DFT results

La4NiMnTi2O12 (P-1) by r2SCAN+U => bulk elastic modulus 163 GPa
Ca7PbHf12O32 (Cm) by r2SCAN => theoretical density 7.04 g/cm3, E_hull (compound itself excluded from the hull) 69 meV atom⁻¹, cohesive energy of the solid 7.09 eV/atom
NaGeSbTe3 (P3m1), V_Te×, under tellurium-rich conditions by r2SCAN+rVV10 => defect formation enthalpy ΔH_f 1.82 eV
HgInAlTe4 (I-4) by the study of doping limits (r2SCAN+rVV10, against HSE06's band edges) => n-type pinning energy below the CBM 0.36 eV, E_pin(p-type) − E_VBM 0.38 eV, min(n-type doping limit below CBM, p-type doping limit above VBM) 0.36 eV
MnWN2 (Pbcm) by r2SCAN => average volume per atom 10.2 Å³/atom
CaCrF5 (C2/c) by r2SCAN+U => bulk elastic modulus 81 GPa
Al2CS (I-42d), Be_Al by r2SCAN, against HSE06's band edges => deepest defect energy level (above the VBM or below the CBM, whichever is closer) 0.71 eV, acceptor ionisation energy (E_A − E_V) 0.71 eV, classical barrier for nonradiative carrier capture 0.84 eV, peak position of the acceptor luminescence band 1.31 eV
B6C (R-3m) by r2SCAN => average volume per atom 7.7 Å³/atom; vs experiment: B6C (Cmcm): volume 8.21 Å³/atom (diffraction)
CuMg2GaS4 (I-42m) by the study of doping limits (r2SCAN, against HSE06's band edges) => E_pin(p-type) − E_VBM 0.74 eV, n-type pinning energy below the CBM 0.838 eV
orthorhombic ZnGeN2 by evGW0 => computed VBM–CBM gap 3.72 eV; vs experiment: band gap 3.2 eV (powder, diffuse reflectance at room temperature)
Cu5Ge (R32) by r2SCAN+rVV10 => average volume per atom 11.9 Å³/atom
K2TeS3 (P21/c) by r2SCAN+rVV10, from the elastic constants => longitudinal elastic wave velocity of the polycrystalline aggregate 3.16 km/s, shear-wave speed in the polycrystal 1.81 km/s, θ_D from the elastic constants C_ij 186 K